Q: What does HSE06+D3 give for Ta2Se5 (Pmmn) (biaxially strained by -1% in the (001) plane)?
A: The volume is 32.8 A^3/atom.

Q: What does r²SCAN give for monoclinic strontium aluminate?
A: The volume is 13.7 A^3/atom.
Experiment gives it a volume of 13.71 Å³/atom (diffraction).

Task: estimate the rev-vdW-DF2 result for ordered GaTe0.5Se0.5 (P63mc) (biaxially strained by +1.6% in the (0001) plane).
Answer: volume 28.5 A^3/atom

Q: What does r²SCAN give for TaBi2 (Pnma)?
A: The volumetric mass density is 13.37 g/cm3, the average nearest-neighbor distance ⟨dNN⟩ is 2.993 Å, the unit-cell parameter a is 8.024 Å, the unit-cell parameter b is 3.861 Å, the c-axis lattice parameter is 9.605 Å and the Ta-site bond length averaged over the 9 nearest neighbours is 3.087 Å.

Task: estimate the LDA result for sodium hexafluoroiridate(IV) (P-31m) (5 GPa) (remark: doubtful: it relaxed to a cell whose proportions differ from the given one's by over 8%).
Answer: electronic DOS in a window of about ±0.2 eV centered on the Fermi energy 0.816 states/eV per atom, spin polarization around the Fermi energy -86.09 % and maximum atom-resolved spin moment 0.578 Bohr magnetons

Q: What does GFN1-xTB (tight binding) give for Al2GaP2As (Imm2)?
A: The volume is 21.9 A^3/atom.

Q: What does r²SCAN give for LiGe2 (R-3m)?
A: The electronic DOS in a window of about ±0.2 eV centered on the Fermi energy is 0.324 states/eV per atom, the mean carrier speed at the Fermi energy is 7.067 10⁵ m/s, the G_VRH is 28.88 GPa, the VRH-averaged elastic modulus E is 68.50 GPa, the elastic modulus C11 is 113.2 GPa and the elastic modulus C12 is 28.98 GPa.

Task: estimate the SCAN result for CaAg2C2O6 (P-3) (remark: doubtful).
Answer: harmonic mean of the directional hole effective masses 2.240 mₑ

Q: What does LAK give for TaRuP (Pnma)?
A: The electronic DOS in a window of about ±0.4 eV centered on the Fermi energy is 0.278 states/eV per atom.

Task: estimate the r²SCAN result for TaCr3S8 (R-3m) (spins parallel).
Answer: computed energy gap 0.00 eV

Q: What does TASK give for PbGe2Si5 (Pmm2) (8 GPa)?
A: The computed energy gap is 0.00 eV.

Q: What does PBEsol give for Pd4AgAu2 (C2) (C2 order)?
A: The E_form is -0.06 eV per atom.

Q: What does HSE06 give for Sc2Zr3Co2 (C2/m) (4.5 GPa)?
A: The computed energy gap is 0.00 eV.

Q: What does PET-OMat-S (machine-learned potential) give for AcLaTl2Te3Se (C2/m) (biaxially strained by -0.5% in the (001) plane)?
A: The volume is 38.4 A^3/atom.

Task: estimate the MACE-MPA-0 (machine-learned potential) result for FeCoNi6 (Cmcm) (+0.5% biaxial strain in the (010) plane).
Answer: strain-induced change in total energy 0.486 meV per atom and ⟨σ∥⟩ (tension positive) 1.388 GPa

Q: What does r²SCAN give for ordered MnS0.5Se0.5 (I41/amd) (remark: not the ground state)?
A: The computed energy gap is 0.00 eV.